With r2SCAN+rVV10, we obtain for HgZn3Te4 (space group Pmc21) a cell volume per atom of 30 Å3/atom. With HSE06+D3, we obtain for GaSiAsSe (space group No. 187) a cell volume per atom of 23 Å3/atom. With r2SCAN+rVV10, we obtain for GeSeS (space group P21/c) a cell volume per atom of 26 Å3/atom. Calculations on MgBeSiB$_5$ (space group No. 64) with r2SCAN yield a cell volume per atom of 10 Å3/atom. Calculations on NaSnP (space group No. 160) with HSE06+D3 yield a cell volume per atom of 24 Å3/atom. With r2SCAN, we obtain for Sm$_2$MgSi$_2$ (space group No. 127) a cell volume per atom of 23 Å3/atom. With r2SCAN, we obtain for Cu$_3$S$_4$ (space group No. 176) a cell volume per atom of 21 Å3/atom. Calculations on TlAgUS$_3$ (space group No. 63) with r2SCAN+rVV10 yield a cell volume per atom of 24 Å3/atom. Calculations on TiSiAs (space group No. 62) with r2SCAN yield a cell volume per atom of 16 Å3/atom. With r2SCAN, we obtain for Mg$_6$Hg$_2$Ti$_4$O$_7$ (space group No. 164) a cell volume per atom of 12 Å3/atom. With r2SCAN, we obtain for Lu$_2$Ge$_2$O$_7$ (space group No. 12) (non-spin-polarized) a cell volume per atom of 14 Å3/atom. Experiment gives Lu2Ge2O7 (P41212) a volume of 12.57 Å³/atom (diffraction). Calculations on Hf$_2$Os$_4$AlSb (space group No. 123) with r2SCAN yield a cell volume per atom of 16 Å3/atom. Calculations on Ni$_7$Al (space group No. 225) with r2SCAN yield a cell volume per atom of 11 Å3/atom. With r2SCAN, we obtain for BaPtGa (space group No. 187) a cell volume per atom of 27 Å3/atom. With r2SCAN, we obtain for Y$_4$GaTe$_3$ (space group No. 217) a cell volume per atom of 29 Å3/atom. With r2SCAN, we obtain for ordered PbZr$_{0.75}$Ti$_{0.25}$O$_3$ (space group No. 107) a cell volume per atom of 14 Å3/atom. Calculations on monoclinic Ti₅MnC₆ (space group C2/m, monoclinic) with r2SCAN yield a cell volume per atom of 10 Å3/atom. With r2SCAN, we obtain for Hf6Pd16AlSi6 (space group Fm-3m) a cell volume per atom of 15 Å3/atom. Calculations on Na$_2$TlInS$_4$ (space group No. 10) with r2SCAN yield a cell volume per atom of 22 Å3/atom. Calculations on BaNd$_2$Ir$_2$H$_{12}$Te (space group No. 12) with r2SCAN yield a cell volume per atom of 13 Å3/atom. Calculations on LiZrCu$_4$ (space group No. 216) with r2SCAN yield a cell volume per atom of 14 Å3/atom. Calculations on ordered Ga$_{0.25}$Al$_{0.75}$Sb$_{0.75}$As$_{0.25}$ (space group No. 31) with r2SCAN+rVV10 yield a cell volume per atom of 27 Å3/atom. Calculations on PtCu (space group No. 187) with PBEsol yield a cell volume per atom of 13 Å3/atom. Calculations on Hg$_2$Ti$_3$O$_8$ (space group No. 15) with r2SCAN yield a cell volume per atom of 13 Å3/atom.